DFT results

- Zr2SnO6 (P-31m): HSE06 theoretical band gap 4.0 eV
- L10 MnGa (P4/mmm): r²SCAN theoretical band gap 0.0 eV
- wurtzite-stannite Cu2MgSiS4: HSE06 theoretical band gap 3.1 eV [expt.: band gap 3.2 eV (powder, UV/Vis/NIR diffuse reflectance)]
- Ba2InTaO6 (Fm-3m): r²SCAN theoretical band gap 4.8 eV